lithium cadmium germanide Li<sub>2</sub>CdGe [Fm-3m] by r2SCAN meta-GGA → bulk modulus 43 GPa
S1 Sc3 Se2 [Immm] by r2SCAN meta-GGA → cell length a 3.811 Å, b-axis lattice constant 5.351 Å, unit-cell parameter c 11.54 Å, mass density 4.584 g/cm³, average distance from each atom to its closest neighbor 2.613 Å
PtCd<sub>3</sub> intermetallic [I4/mmm] by OFR2 → electronic DOS in a window of about ±0.2 eV centered on the Fermi energy 0.293 states/eV per atom, average electron speed at the Fermi level 10.12 10⁵ m/s
C<sub>10</sub>H<sub>7</sub>F<sub>2</sub>N<sub>3</sub>O [P-1], at 1.5 GPa by HSE06+D3 → computed bandgap energy 4.16 eV
iron magnesium germanide FeMg<sub>6</sub>Ge<sub>2</sub> [P-62m] by HSE06 hybrid DFT (remark: doubtful: the run may have ended in a false, metastable or unconverged electronic or spin state) → magnetic moment per atom 0.23 μB per atom
As3 Co2 Fe2 P1 Pd4 [Fmm2] by r2SCAN meta-GGA → cell length a 7.327 Å, b-axis lattice constant 7.376 Å, unit-cell parameter c 11.99 Å, mass density 9.336 g/cm³, average distance from each atom to its closest neighbor 2.280 Å, shortest P nearest-neighbour distance 2.180 Å
Al1 B5 N4 P2 [P-6m2] by rVV10 (remark: without LO-TO splitting) → highest-frequency Γ mode without LO–TO splitting 1194 cm^-1
As1 Ba2 Ge2 P3 [C2], -1.6% [001] uniaxial strain by DFT (PBEsol) → strain-induced change in total energy 1.526 meV per atom, uniaxial stress (tension positive) -1.157 GPa
C<sub>50</sub>H<sub>60</sub>N<sub>4</sub>S<sub>2</sub> [P-1], at 2 GPa by r²SCAN+D3(BJ) (remark: without LO-TO splitting) → highest-frequency Γ mode without LO–TO splitting 3222 cm^-1
Mo<sub>3</sub>Zn intermetallic [Pm-3n] by HISS → computed bandgap energy 0.00 eV
Ti<sub>3</sub>MoAl<sub>2</sub> intermetallic [P4/mmm] by HSE06 hybrid DFT (remark: doubtful: it includes the strain energy of another functional's geometry) → formation energy from the elements -0.38 eV per atom
yttrium hafnium nitride Y<sub>2</sub>Hf<sub>3</sub>N<sub>4</sub> [P-3m1], with the lattice vectors of Sc<sub>2</sub>Hf<sub>3</sub>N<sub>4</sub> by r2SCAN meta-GGA (remark: doubtful) → electronic DOS in a window of about ±0.2 eV centered on the Fermi energy 0.294 states/eV per atom
cesium lead zinc sulfide Cs<sub>2</sub>PbZn<sub>2</sub>S<sub>4</sub> [C2/m] by revPBE0 → strong optical absorption onset E<sub>onset</sub> at 10 μm⁻¹ 4.451 eV, reflectance (589 nm) 15.32 %, refractive index n (λ = 589 nm) 2.286, optical constant k at λ = 589 nm 0.000, refractive index n (λ = 193 nm) 2.294, optical constant k at λ = 193 nm 1.528
manganese aluminum boride Mn<sub>3</sub>AlB<sub>4</sub> [Pmmm], -2% equibiaxial strain in (001) by r²SCAN+rVV10 → electronic DOS in a window of about ±0.2 eV centered on the Fermi energy 0.556 states/eV per atom, electron spin polarization in an energy window around E<sub>F</sub> -40.67 %, maximum site-projected spin moment 2.283 μB
Cl2 O1 Zn2 [Fddd], +1% [001] uniaxial strain by DFT-LDA → harmonic mean of the directional hole effective masses 1.465 mₑ
barium scandium nitride Ba<sub>7</sub>Sc<sub>3</sub>N<sub>2</sub> [I4/mmm] by PET-MAD-S 1.6 (machine-learned potential) → formation energy from the elements 0.14 eV per atom
chalcopyrite ZnGeAs2 [I-42d] by r²SCANh → computed minimum direct band gap 1.079 eV; vs lab value: band gap = 1.15 eV
chromium silver mercury selenide Cr<sub>4</sub>AgHgSe<sub>8</sub> [F-43m], tetrahedral magnetic structure by r2SCAN meta-GGA → magnetic moment per atom 0.00 μB per atom
barium strontium thallium iodide BaSrTl<sub>2</sub>I<sub>6</sub> [R3], +3% [0001] uniaxial strain by PBEsol+D3 (remark: doubtful: it relaxed to a cell whose proportions differ from the given one's by over 8%) → harmonic mean of the directional hole effective masses 1.039 mₑ, strain-induced change in total energy 0.307 meV per atom, uniaxial stress (tension positive) 0.084 GPa
Fe<sub>6</sub>IrPtAl<sub>8</sub> intermetallic [I4/mmm] by BEEF-vdW (remark: doubtful: it includes the strain energy of another functional's geometry) → formation energy from the elements -0.50 eV per atom
Bi1 Ga4 P3 [I-42m] by DFT (PBEsol) → elastic constant C<sub>33</sub> 109.2 GPa, elastic constant C<sub>44</sub> 54.07 GPa, Hill-averaged Poisson ratio 0.246, polycrystalline longitudinal elastic wave velocity v<sub>l</sub> 4.861 km s⁻¹, polycrystalline shear wave velocity 2.823 km s⁻¹, Debye temperature from elastic constants 330.5 K
BaAg2ZnPb [Imm2] by mBEEF → electronic DOS in a window of about ±0.2 eV centered on the Fermi energy 0.351 states/eV per atom
Hf1 Nb1 S3 Te1 [P3m1] by r²SCAN+rVV10 → average volume per atom 22.6 Å^3/atom
sodium calcium yttrium selenide Na<sub>3</sub>CaYSe<sub>4</sub> [P-43m] by PBE0@PBE → computed minimum direct band gap 4.421 eV
ordered Sr<sub>0.2</sub>Ca<sub>0.8</sub>Ag [P4/mmm], +0.5% equibiaxial strain in (001) by r2SCAN meta-GGA → electronic DOS in a window of about ±0.2 eV centered on the Fermi energy 0.679 states/eV per atom, strain-induced change in total energy 0.326 meV per atom, mean in-plane stress σ<sub>∥</sub> (positive = tensile) 0.385 GPa
magnesium copper silicide Mg<sub>2</sub>Cu<sub>3</sub>Si [R-3m] by DFT (PBEsol) → formation energy from the elements -0.24 eV per atom
Hf3TiCr2Si4 [Amm2], -1% uniaxial strain along [100] by r2SCAN meta-GGA → largest Ti–ligand distance in the first coordination shell 2.654 Å, mean ε<sub>trans</sub> 0.286 %
F1 I1 Pb1, nanosheet by DFT-LDA → mean in-plane stiffness (2D Young's modulus) 49.93 N/m
NiAs-type MgTe [P63/mmc] by HSE06 hybrid DFT → computed minimum direct band gap 2.746 eV, harmonic mean of the directional hole effective masses 0.310 mₑ; vs lab value: MgTe (F-43m): band gap = 3.6 eV
VAsO5 [P4/nmm] by TASK → strong optical absorption onset E<sub>onset</sub> at 10 μm⁻¹ 3.414 eV, reflectance (589 nm) 13.05 %, refractive index n (λ = 589 nm) 2.131, optical constant k at λ = 589 nm 0.000, refractive index n (λ = 193 nm) 2.584, optical constant k at λ = 193 nm 1.079
Sb3 Te1 Y4 [Pmm2] by PET-OMAD-S (machine-learned potential) → formation energy from the elements -1.22 eV per atom
Ba<sub>2</sub>FeTaO<sub>6</sub> (barium iron tantalate) [P4/mmm], +0.8% equibiaxial strain in (001) by r2SCAN meta-GGA (remark: not the ground state) → cell length a 4.057 Å, unit-cell parameter c 8.259 Å, mass density 7.422 g/cm³, average distance from each atom to its closest neighbor 2.154 Å, shortest Fe nearest-neighbour distance 2.028 Å, largest Fe–ligand distance in the first coordination shell 2.171 Å